When a neutral Ga-on-P antisite in Ga4As3P (P-43m) (32-atom cell) is calculated with PBEsol, the average outward breathing displacement of the defect's nearest neighbours is 0.052 angstrom and the maximum host-atom displacement is 0.052 angstrom.
When a (112̄0)-oriented surface of Ca₂N (R3̄m, no. 166) (3.6 Å thick) is calculated with r²SCAN+rVV10 (remark: doubtful), the work function is 2.09 eV. As measured, Ca2N (R-3m) has a work function of 3.5 eV (photoemission).
We ran PBEsol on AgAsAuK₄Sb (Cm, no. 8) and found that its average distance d_avg from Sb to the 2 nearest atoms is 2.660 angstrom and its average distance d_avg from As to the 2 nearest atoms is 2.509 angstrom.
We ran PBEsol on GeO₈SiSn₂ (Imm2, no. 44) and found that its GH is 97.57 GPa and its E_VRH is 253.2 GPa.
We ran HSE06@PBE on a (001) slab of O₂Si (about 9 Å thick, with sulfur in place of the outermost oxygen) and found that its E_vac − E_CBM is 3.71 eV.
We ran PET-OMat-S (machine-learned potential) on a 2D sheet of ReS₂Se₂V and found that its formation energy from the elements is -0.67 eV atom⁻¹.
We ran r²SCAN+rVV10 on bismuth incorporated on the germanium sublattice (BiGe) in Ge₃N₈Si₃ (P6̄, no. 174) (sublattice concentration 1/6) and found that its maximum local spin moment is 0.217 Bohr magnetons.
We ran PBE+D3(BJ) on a sheet of 10H-PbI2 (P3m1) (3 layers) and found that its average nearest-neighbor distance ⟨dNN⟩ is 3.241 angstrom, its thickness t measured between outermost atomic centres is 17.77 angstrom and its average spacing between neighboring layers is 6.988 angstrom.